DFT results

According to PBEsol, a two-dimensional structure of Mo$_{2}$SeS$_{3}$ (uniaxial Δa/a$_{0}$ = -0.8%, with a the shortest lattice vector) has an electron affinity (EA) of 4.02 eV.
At the LAK level, SrCaHf$_{2}$O$_{6}$ (space group P4/mmm) (3 GPa) shows a computed E$_{g}$ (direct) of 4.616 eV.
According to PBE, Li$_{2}$GaAlO$_{4}$ (space group C2/m) (+2% equibiaxial strain in (001)) has a longest O bond length in the first coordination shell of 2.234 Å and an out-of-plane strain ε$_{⊥}$ for the (001) orientation of -1.273 %.
According to PBE+D3(BJ), V2WMoS8 (space group P-6m2) (-3% biaxial strain in the (0001) plane, other dimensions held) has a mean NN distance of 2.348 Å, a minimum first-shell coordination distance d$_{min}$ of W of 2.386 Å and a longest W bond length in the first coordination shell of 2.386 Å.
According to PET-MAD-S 1.6 (machine-learned potential), Hf$_{3}$Zr$_{4}$C$_{2}$N$_{5}$ (space group I4mm) has a bulk modulus of 211 GPa.
According to revTPSS, trigonal magnesium arsenide (-2% equibiaxial strain in (10-10)) has an average volume per atom of 20.8 Å^3/atom. Experiment gives unstrained Mg3As2 (Pn-3m) a volume of 22.70 Å³/atom (diffraction).
At the LDA level, SnFCl (space group P4/nmm) (on the lattice of PbFCl) shows a computed energy band gap of 2.34 eV.
At the r²SCAN+D3(BJ) level, a two-dimensional structure of BiSbSe$_{3}$ (remark: doubtful) shows an electron affinity (EA) of 4.86 eV.
According to PBEsol, SnGe$_{4}$SiN$_{8}$ (space group Pm) (uniaxial strain ∥ [100]: -0.8%) (remark: doubtful) has a directionally averaged hole effective mass (harmonic mean) of 6.356 m_e.
According to PW91, MnFePd$_{6}$ (space group Fm-3m) has a net magnetization of 1.12 μ_B/atom.
According to PBEsol, cubic barium tin oxide (space group Pm-3m) has a computed energy band gap of 0.69 eV. In the lab, it shows a band gap of 3.17 eV (cubic perovskite, single crystal, 5 K, optical absorption).
At the PBEsol level, GaBP$_{2}$ (space group P-4m2) (biaxially strained by -3% in the (001) plane, cell otherwise fixed) shows a mean NN distance of 2.058 Å, a minimum first-shell coordination distance d$_{min}$ of B of 1.992 Å and a longest B bond length in the first coordination shell of 1.992 Å.
According to PBE+U, LiCoGaF6 (space group P321) has a net magnetization of 0.33 μ_B/atom.
At the HSEsol level, a two-dimensional structure of hafnium dioxide shows a computed energy band gap of 6.46 eV.
At the SevenNet-l3i5+D3(BJ) (machine-learned potential) level, Li$_{6}$NBr$_{3}$ (space group I4/m) (initial symmetry: Cm (No. 8)) shows a ΔE$_{f}$ of -1.22 eV per atom.
According to r2SCAN, Ge$_{2}$Al$_{2}$Te$_{5}$ (space group P-3m1) has a computed energy band gap of 0.00 eV.
According to PBE, NbTiSi4 (space group F222) has a ΔE$_{f}$ of -0.56 eV per atom.
At the PBEsol level, Ba$_{3}$ZrTi$_{2}$O$_{9}$ (space group P-3m1) (shear strain of +1.5% between the [0001] and [1-100] directions) shows a strain energy of 1.008 meV per atom and a stress in shear of 1.636 GPa.
At the WC level, a two-dimensional structure of HfNbSe$_{4}$ (+1% in-plane uniaxial strain perpendicular to the shortest lattice vector, other dimensions fixed) shows a strain energy of 0.950 meV per atom and a uniaxial stress as force per unit width (positive for tension) of 0.769 N/m.
According to PBEsol, ScGaMgO4 (space group R3m) has a directionally averaged hole effective mass (harmonic mean) of 1.450 m_e.
At the PBEsol level, Fe$_{3}$NiB$_{4}$ (space group Imm2) (-3% [001] uniaxial strain, lateral dimensions fixed) shows a net magnetization of 0.41 μ_B/atom.
At the PBEsol level, Fe$_{2}$CoPt$_{3}$Ni$_{2}$ (space group Pmm2) (biaxially strained by +1.5% in the (001) plane, cell otherwise fixed) (remark: doubtful) shows a DOS within ~0.2 eV of E$_{F}$ of 0.783 states/eV per atom, a spin polarisation near the Fermi level of -53.17 % and a strain energy of 8.969 meV per atom.
According to revTPSS, CaZn$_{2}$NSb (space group Pmmm) has a DOS within ~0.2 eV of E$_{F}$ of 0.283 states/eV per atom.
At the PBEsol level, HfNb$_{3}$Mo$_{2}$C$_{3}$ (space group P3m1) (remark: doubtful: it includes the strain energy of another functional's geometry) shows a ΔE$_{f}$ of -0.45 eV per atom.
At the PBEsol level, YGa$_{2}$ (space group P6/mmm) shows a mass density of 6.210 g/cm³, a mean NN distance of 2.660 Å, a lattice parameter a of 4.187 Å, a unit-cell edge length c of 4.021 Å and an average Y-site bond length (12 nearest neighbors) of 3.144 Å. Experimentally, it has a = 4.197, c = 4.094 Å (polycrystal, powder X-ray diffraction).
At the PBE level, Li$_{4}$PtPdF$_{12}$ (space group R-3m) shows an electron effective mass m* of 2.60 m_e.
According to SevenNet-0 (machine-learned potential), PZT 50/50 (space group Pmm2) (remark: without LO-TO splitting) has a maximum zone-center phonon frequency (no LO-TO splitting) of 714 cm-1.
At the LDA level, WMoTe$_{4}$ (space group P-6m2) shows a lowest zone-center optical phonon frequency (negative if imaginary) of 27.94 cm-1.
At the PBE level, MgZnO$_{2}$ (space group P3m1) (-1.5% [1-100] uniaxial strain, lateral dimensions fixed) (remark: without LO-TO splitting) shows a maximum zone-center phonon frequency (no LO-TO splitting) of 528 cm-1.
At the BLYP level, Nb$_{3}$MoO$_{8}$ (space group C222) (remark: doubtful: it includes the strain energy of another functional's geometry) shows a ΔE$_{f}$ of -2.44 eV per atom.
According to r2SCAN, PtNi$_{3}$Ge$_{2}$Si$_{2}$ (space group Pm) (+3.6% equibiaxial strain in (100)) has a DOS within ~0.2 eV of E$_{F}$ of 0.350 states/eV per atom.
According to PBE, LuCrSn (space group Pnma) has a maximum local spin moment of 3.340 μ_B.